Formula & Space group & Case & Theory & Result & experiment \\
\hline
Zn2SiO4-II & - & - & DFT (PBEsol) & average volume per atom 11 A^3/atom & Zn2SiO4 (R-3): volume = 12.42 Å³/atom (diffraction) \\
orthorhombic ZrNb2O6 & Immm & - & SevenNet-0 (machine-learned potential) & formation energy from the elements -2.6 eV atom⁻¹ & - \\
wurtzite SiGe & P63mc & biaxially strained by +1% in the (0001) plane & GFN1-xTB (tight binding) & average volume per atom 24 A^3/atom & - \\
TiWGe & P-62m & +0.5% biaxial strain in the (11-20) plane & MACE-MPA-0 (machine-learned potential) & strain energy 0.685 meV atom⁻¹; avg. in-plane stress (+ = tension) 1.377 GPa & - \\
PbO & - & ultrathin sheet & DFT (r2SCAN) & IP 5.0 eV & - \\
trigonal ScGe2SbTe5 & P3m1 & biaxially strained by +0.5% in the (10-10) plane & rev-vdW-DF2 & c-axis lattice parameter 17.14 Å; ρ_calc 5.976 g cm⁻³; mean NN distance 2.930 Å; shortest Sb–X distance (X in the first shell) 2.972 Å; maximum distance from Sb to its first-shell neighbors 3.270 Å; out-of-plane strain normal to (10-10) -0.361 % & - \\
Ge4SSe3 & Pm & at 2 GPa & LDA (VWN) & calculated energy band gap 0.5 eV & GeS0.25Se0.75 (alloy, Pnma): band gap = 1.27 eV (nanostructure, diffuse reflectance) \\
tetragonal Ni9PtFe2 & P4/mmm & - & DFT (r2SCAN) & mean density of states in a window of roughly ±0.4 eV centred on E_F 0.864 states/eV per atom; DOS spin polarization near E_F -60.42 %; maximum spin magnetic moment on a single atom 3.164 μ_B & - \\
cubic Ag & Im-3m & - & MS2 & mean density of states in a window of roughly ±0.2 eV centred on E_F 0.279 states/eV per atom; ⟨v_F⟩ 13.78 10⁵ m/s & - \\
rhombohedral NbKO3 & R3m & - & PBE0@PBE & calculated energy band gap 4.7 eV & - \\
tetragonal Sn3MgO4 & P4mm & - & vdW-DF-cx & calculated energy band gap 1.3 eV & - \\
Y2InGaO6 & P-6m2 & -0.5% biaxial strain in the (10-10) plane & DFT (PBEsol) & m_h* (harmonic average over directions) 1.134 m_e; strain energy 0.548 meV atom⁻¹; avg. in-plane stress (+ = tension) -1.153 GPa & - \\
trigonal TaSi5C6 & P3m1 & - & DFT (PBE) & average volume per atom 11 A^3/atom & - \\
calcio-olivine (Ca2SiO4) & - & biaxially strained by +2.4% in the (010) plane & rigid-ion Morse (force field) & average volume per atom 14 A^3/atom & unstrained Ca2SiO4 (Pnma): volume = 13.72 Å³/atom (diffraction) \\
WS2 & - & sheet, +4.8% biaxial strain in its plane & DFT (LDA) & conduction band minimum below the vacuum level 4.8 eV & - \\
trigonal SnZrO4 & P-3m1 & (0001) biaxial strain, ε_∥ = +1.5%, ε_⊥ = 0 & GW (G0W0 from PBE) & calculated E_g (direct) 3.367 eV & - \\